{"formula": "Gd4Sc5Ag5Ge8", "sg": "Immm", "xc": "PBE+U", "cell parameter a [Å]": 4.177, "b-axis lattice constant [Å]": 10.05, "unit-cell parameter c [Å]": 21.98}
{"formula": "TaNb4VN6", "sg": "P4/mmm", "case": "at 2.5 GPa", "xc": "PBEsol", "cell parameter a [Å]": 3.061, "unit-cell parameter c [Å]": 12.99, "density [g/cc]": 9.376, "average nearest-neighbour interatomic distance [Å]": 2.120, "shortest bond length from Nb to its first coordination sphere [Å]": 2.101, "maximum first-shell Nb–neighbour separation r_max [Å]": 2.267}
{"formula": "InP3", "sg": "R-3m, No. 166", "xc": "r²SCAN", "cell parameter a [Å]": 7.478, "unit-cell parameter c [Å]": 10.11, "density [g/cc]": 4.230, "average nearest-neighbour interatomic distance [Å]": 2.312, "experiment": "a = 7.449, c = 9.885 Å"}
{"formula": "Au2Bi2PNCl2", "sg": "R3m", "case": "at 3 GPa", "xc": "rVV10", "cell parameter a [Å]": 3.917, "unit-cell parameter c [Å]": 42.20, "density [g/cc]": 8.240, "average nearest-neighbour interatomic distance [Å]": 2.498, "shortest bond length from Au to its first coordination sphere [Å]": 2.264, "maximum first-shell Au–neighbour separation r_max [Å]": 2.452}
{"formula": "ZnPdO2", "sg": "Pmna, No. 53", "xc": "PBE", "cell parameter a [Å]": 5.374, "b-axis lattice constant [Å]": 4.292, "unit-cell parameter c [Å]": 4.361, "density [g/cc]": 6.728, "average nearest-neighbour interatomic distance [Å]": 2.034, "shortest bond length from Zn to its first coordination sphere [Å]": 2.041}
{"formula": "GaIn5N6", "sg": "P3m1", "xc": "PBE", "cell parameter a [Å]": 3.524, "unit-cell parameter c [Å]": 17.17, "density [g/cc]": 6.548, "average nearest-neighbour interatomic distance [Å]": 2.126, "shortest bond length from In to its first coordination sphere [Å]": 2.161, "maximum first-shell In–neighbour separation r_max [Å]": 2.206}
{"formula": "ordered Mg0.5Zn0.5Se", "sg": "P4/mmm, No. 123", "xc": "PBE", "cell parameter a [Å]": 3.848, "unit-cell parameter c [Å]": 5.446, "density [g/cc]": 5.099, "average nearest-neighbour interatomic distance [Å]": 2.721}
{"formula": "FeNiO2", "sg": "P3m1", "case": "-2.4% biaxial strain in the (0001) plane", "xc": "PBE", "cell parameter a [Å]": 2.937, "unit-cell parameter c [Å]": 15.26, "density [g/cc]": 6.405, "average nearest-neighbour interatomic distance [Å]": 2.108, "shortest bond length from Fe to its first coordination sphere [Å]": 2.104, "maximum first-shell Fe–neighbour separation r_max [Å]": 2.148}
{"formula": "wolframite-type ScTaO4", "sg": "P2/c, No. 13", "xc": "PBEsol", "cell parameter a [Å]": 4.797, "b-axis lattice constant [Å]": 5.671, "unit-cell parameter c [Å]": 5.097, "density [g/cc]": 6.946, "average nearest-neighbour interatomic distance [Å]": 1.954, "cell angle beta (conventional cell) [degrees]": 91.42}
{"formula": "Rb2MnO3", "sg": "Cmce, No. 64", "xc": "PBE+U", "cell parameter a [Å]": 5.999, "b-axis lattice constant [Å]": 12.01, "unit-cell parameter c [Å]": 13.49}
{"formula": "Ag5NiSn2", "sg": "Pm, No. 6", "xc": "PBEsol", "cell parameter a [Å]": 5.833, "b-axis lattice constant [Å]": 4.641, "unit-cell parameter c [Å]": 10.14, "density [g/cc]": 10.11, "average nearest-neighbour interatomic distance [Å]": 2.798, "cell angle beta (conventional cell) [degrees]": 90.67}
{"formula": "m-HfO2", "case": "ε_biax = +2% in the (001) plane", "xc": "PBE", "cell parameter a [Å]": 5.267, "b-axis lattice constant [Å]": 5.313, "unit-cell parameter c [Å]": 5.271, "density [g/cc]": 9.640, "average nearest-neighbour interatomic distance [Å]": 2.120, "shortest bond length from O to its first coordination sphere [Å]": 2.089, "experiment": "HfO2 (P21/c): a = 5.116, b = 5.172, c = 5.295 Å (on the paper's own axes); unstrained HfO2 (monoclinic, baddeleyite type, P21/c): density = 10.108 g/cm³ (298 K, X-ray density)"}
{"formula": "InB2N3", "sg": "Cmc2_1, No. 36", "xc": "PBEsol", "cell parameter a [Å]": 2.779, "b-axis lattice constant [Å]": 16.16, "unit-cell parameter c [Å]": 4.424, "density [g/cc]": 5.968, "average nearest-neighbour interatomic distance [Å]": 1.666, "shortest bond length from In to its first coordination sphere [Å]": 2.114}
{"formula": "WS3", "sg": "P6/mmm, No. 191", "xc": "PBEsol", "cell parameter a [Å]": 9.028, "unit-cell parameter c [Å]": 4.636, "density [g/cc]": 4.263, "average nearest-neighbour interatomic distance [Å]": 2.323, "shortest bond length from S to its first coordination sphere [Å]": 2.318, "maximum first-shell S–neighbour separation r_max [Å]": 2.328}
{"formula": "YInSc2Al2N6", "sg": "C2", "case": "+0.8% uniaxial strain along [010]", "xc": "PBE", "cell parameter a [Å]": 5.524, "b-axis lattice constant [Å]": 9.600, "unit-cell parameter c [Å]": 5.521, "density [g/cc]": 5.235, "average nearest-neighbour interatomic distance [Å]": 2.145, "shortest bond length from In to its first coordination sphere [Å]": 2.250}
{"formula": "ordered Ga0.5Al0.5N", "sg": "P3m1, No. 156", "xc": "PBEsol", "cell parameter a [Å]": 3.147, "unit-cell parameter c [Å]": 15.28, "density [g/cc]": 4.743, "average nearest-neighbour interatomic distance [Å]": 1.910}
{"formula": "Ni2InSb", "sg": "Pmn2_1, No. 31", "case": "+0.75% uniaxial deformation along [010]", "xc": "PBE", "cell parameter a [Å]": 3.818, "b-axis lattice constant [Å]": 6.198, "unit-cell parameter c [Å]": 5.753, "density [g/cc]": 8.634, "average nearest-neighbour interatomic distance [Å]": 2.580, "shortest bond length from Ni to its first coordination sphere [Å]": 2.517}
{"formula": "WBiI", "sg": "P-6m2", "case": "at 2 GPa", "xc": "rev-vdW-DF2", "cell parameter a [Å]": 3.367, "unit-cell parameter c [Å]": 14.98, "density [g/cc]": 11.73, "average nearest-neighbour interatomic distance [Å]": 2.854, "shortest bond length from W to its first coordination sphere [Å]": 2.819, "maximum first-shell W–neighbour separation r_max [Å]": 2.889}
{"formula": "ordered Ge0.25Si0.75", "sg": "Cm, No. 8", "xc": "PBEsol", "cell parameter a [Å]": 20.18, "b-axis lattice constant [Å]": 3.891, "unit-cell parameter c [Å]": 6.728, "density [g/cc]": 3.136, "average nearest-neighbour interatomic distance [Å]": 2.366, "cell angle beta (conventional cell) [degrees]": 109.4}
{"formula": "FePd", "sg": "R-3m, No. 166", "xc": "PBE", "cell parameter a [Å]": 2.722, "unit-cell parameter c [Å]": 13.05, "density [g/cc]": 9.652, "average nearest-neighbour interatomic distance [Å]": 2.684}
{"formula": "TiBiFe2O6", "sg": "R3, No. 146", "xc": "PBEsol", "cell parameter a [Å]": 5.270, "unit-cell parameter c [Å]": 14.06, "density [g/cc]": 6.845, "average nearest-neighbour interatomic distance [Å]": 1.984, "shortest bond length from Ti to its first coordination sphere [Å]": 1.936, "maximum first-shell Ti–neighbour separation r_max [Å]": 2.049}
{"formula": "CoVAs2", "sg": "Pmn21", "xc": "PBEsol", "cell parameter a [Å]": 3.395, "b-axis lattice constant [Å]": 5.470, "unit-cell parameter c [Å]": 6.083, "density [g/cc]": 7.635, "average nearest-neighbour interatomic distance [Å]": 2.390}
{"formula": "KBiF6", "sg": "P4_2/mcm, No. 132", "xc": "PBEsol", "cell parameter a [Å]": 5.407, "unit-cell parameter c [Å]": 9.767, "density [g/cc]": 4.210, "average nearest-neighbour interatomic distance [Å]": 2.091, "shortest bond length from F to its first coordination sphere [Å]": 2.016, "maximum first-shell F–neighbour separation r_max [Å]": 2.026}
{"formula": "ordered Sn1.5Ge0.5SiN4", "sg": "Pm, No. 6", "case": "ε_biax = +0.75% in the (100) plane", "xc": "r²SCAN", "cell parameter a [Å]": 8.118, "b-axis lattice constant [Å]": 3.198, "unit-cell parameter c [Å]": 8.406, "density [g/cc]": 5.202, "average nearest-neighbour interatomic distance [Å]": 1.844, "shortest bond length from Ge to its first coordination sphere [Å]": 1.830}
{"formula": "NaBaNbBiO6", "sg": "F-43m, No. 216", "xc": "r²SCAN", "cell parameter a [Å]": 8.370, "density [g/cc]": 6.322, "average nearest-neighbour interatomic distance [Å]": 2.199}
{"formula": "Ag2NiSn", "sg": "Pmn2_1, No. 31", "xc": "PBEsol", "cell parameter a [Å]": 4.557, "b-axis lattice constant [Å]": 4.826, "unit-cell parameter c [Å]": 5.862, "density [g/cc]": 10.13, "average nearest-neighbour interatomic distance [Å]": 2.745, "shortest bond length from Ag to its first coordination sphere [Å]": 2.738}
{"formula": "Sn2OS", "sg": "P-4m2, No. 115", "xc": "rev-vdW-DF2", "cell parameter a [Å]": 4.330, "unit-cell parameter c [Å]": 4.713, "density [g/cc]": 5.365, "average nearest-neighbour interatomic distance [Å]": 2.520}
{"formula": "Mo3SnS8", "sg": "P-6m2, No. 187", "xc": "r2SCAN+rVV10", "cell parameter a [Å]": 3.279, "unit-cell parameter c [Å]": 24.63, "density [g/cc]": 4.802, "average nearest-neighbour interatomic distance [Å]": 2.450}
{"formula": "MgZnHgTe3", "sg": "Imm2, No. 44", "xc": "PBEsol", "cell parameter a [Å]": 4.463, "b-axis lattice constant [Å]": 4.481, "unit-cell parameter c [Å]": 19.09, "density [g/cc]": 5.854, "average nearest-neighbour interatomic distance [Å]": 2.718}
{"formula": "HoNiGe3", "sg": "Cmmm", "xc": "PBE", "cell parameter a [Å]": 4.084, "b-axis lattice constant [Å]": 21.68, "unit-cell parameter c [Å]": 4.085}
{"formula": "ordered Hf0.5Zr0.5O2", "sg": "I4_1/a, No. 88", "case": "-0.5% uniaxial deformation along [001]", "xc": "PBE", "cell parameter a [Å]": 5.102, "unit-cell parameter c [Å]": 10.46, "density [g/cc]": 8.143, "average nearest-neighbour interatomic distance [Å]": 2.067, "shortest bond length from O to its first coordination sphere [Å]": 2.064, "maximum first-shell O–neighbour separation r_max [Å]": 2.083}
{"formula": "HfSiO4", "sg": "P2/c, No. 13", "case": "under 8 GPa pressure", "xc": "PBEsol", "cell parameter a [Å]": 5.378, "b-axis lattice constant [Å]": 5.300, "unit-cell parameter c [Å]": 5.178, "density [g/cc]": 7.077, "average nearest-neighbour interatomic distance [Å]": 1.801, "mean bond length between the Hf site and its 6 nearest neighbours [Å]": 2.031, "experiment": "HfSiO4 (zircon type (hafnon), I41/amd) at ambient pressure: density = 6.95 g/cm³ (synthetic)"}